Computed values

| Formula | Symmetry | Case | Functional | Remark | Result | measured |
|---|---|---|---|---|---|---|
| AlGaMnS4 | - | freestanding sheet, uniaxial strain ε_yy = +1.5%, y in-plane and ⊥ shortest lattice vector | DFT-PBEsol | doubtful | work function φ 3.73 eV | - |
| GeLa2 | No. 194 | - | SevenNet-0 (machine-learned potential) | - | volume per atom 28.8 Å³/atom | - |
| Al2LaO6Y | No. 164 | - | SevenNet-0 (machine-learned potential) | - | formation energy -3.18 eV atom⁻¹ | - |
| TaNbC2 | P-6m2 | +0.75% biaxial strain in the (0001) plane | WC | - | volume per atom 11.5 Å³/atom | - |
| ordered W0.5Mo0.5N | No. 187 | biaxially strained by +2.4% in the (0001) plane, cell otherwise fixed | DFT-PBEsol | - | D(E) averaged from about 0.4 eV below to about 0.4 eV above E_F 0.469 states/eV per atom; strain energy E_s 28.26 meV/atom; mean in-plane stress σ_∥ (positive = tensile) 19.07 GPa | - |
| GaIn2SSe2 | - | freestanding sheet | LAK | doubtful | VBM depth below vacuum 6.41 eV | - |
| ZrSnTe4 | - | sheet | DFT-PBE | - | unit-cell edge length a 3.990 Å; unit-cell edge length b 7.271 Å; mean nearest-neighbour distance 2.927 Å; vertical height h between the lowest and highest atoms 3.581 Å; shortest center-to-vertex distance in the Te coordination polyhedron 2.917 Å; largest Te–ligand distance in the first coordination shell 3.064 Å | - |
| ordered Cs1.5K0.5AgSb | No. 6 | biaxially strained by -1.5% in the (001) plane | PET-MAD-S 1.6 (machine-learned potential) | - | volume per atom 39.7 Å³/atom | - |
| ordered MoS0.25Se1.25Te0.5 | No. 6 | -0.75% uniaxial strain parallel to [010] | PBE+D3(BJ) | - | harmonic mean of the directional hole effective masses 1.206 m₀; strain energy E_s 0.677 meV/atom; uniaxial stress (tension positive) -1.288 GPa | - |
| Ge4SSe2Te | Pm | -0.5% uniaxial strain along [010] | HSE06@PBE | - | calculated E_gap 0.88 eV | - |
| AlCu | No. 166 | +0.5% uniaxial strain parallel to [0001] | EAM (force field) | - | volume per atom 13.0 Å³/atom | unstrained AlCu (C2/m): volume 14.03 Å³/atom (diffraction) |
| Co2P | No. 225 | - | DFT-r2SCAN | without LO-TO splitting | top zone-centre optical mode 419 cm-1 | - |
| PbSnSeTe | P4/mmm | +3% uniaxial strain along [100], other dimensions held | AM05 | - | strain energy E_s 6.609 meV/atom; uniaxial stress (tension positive) 2.309 GPa | - |
| ordered W0.5Mo0.5SeTe | No. 187 | - | DFT (LDA) | - | harmonic mean of the directional hole effective masses 0.589 m₀ | - |
| Cl2I2MnPb | - | freestanding sheet, both in-plane lattice constants changed by +1.2% | DFT-PBEsol | - | VBM depth below vacuum 5.91 eV | - |
| C2NbSi | No. 156 | -1% uniaxial strain parallel to [11-20] | PET-OMAD-S (machine-learned potential) | - | volume per atom 12.1 Å³/atom | - |
| O3PbZr | No. 99 | biaxially strained by +1.2% in the (100) plane | DFT-r2SCAN | - | effective mass of electrons 0.34 m₀ | - |
| NaNbS2 | No. 194 | biaxially strained by +3% in the (10-10) plane, cell otherwise fixed | PET-OMAD-S (machine-learned potential) | without LO-TO splitting | top zone-centre optical mode 378 cm-1 | - |
| PtZr | No. 221 | - | DFT-PBEsol | - | volume per atom 18.2 Å³/atom | volume 18.13 Å³/atom (diffraction) |
| Ga2NP | No. 164 | - | DFT (LDA) | - | volume per atom 12.7 Å³/atom | - |
| ordered In0.5Ga1.5O3 | No. 8 | - | MACE-MPA-0 (machine-learned potential) | without LO-TO splitting | top zone-centre optical mode 703 cm-1 | - |
| BaOSe | No. 9 | - | HSE06@PBE | - | calculated lowest direct band-gap energy E_dir 2.711 eV | - |
| Li3O4V | No. 31 | under uniaxial strain of +1.6% in the [010] direction, other dimensions fixed | SevenNet-0 (machine-learned potential) | - | strain energy E_s 0.839 meV/atom; uniaxial stress (tension positive) 1.502 GPa | - |
| chalcopyrite As2MgSi | - | - | DFT-r2SCAN | - | calculated density 3.592 g/cm³; mean nearest-neighbour distance 2.424 Å; unit-cell edge length a 5.912 Å; lattice parameter c 10.70 Å; mean bond length between the Mg site and its 4 nearest neighbours 2.615 Å | a = 5.908, c = 10.6 Å |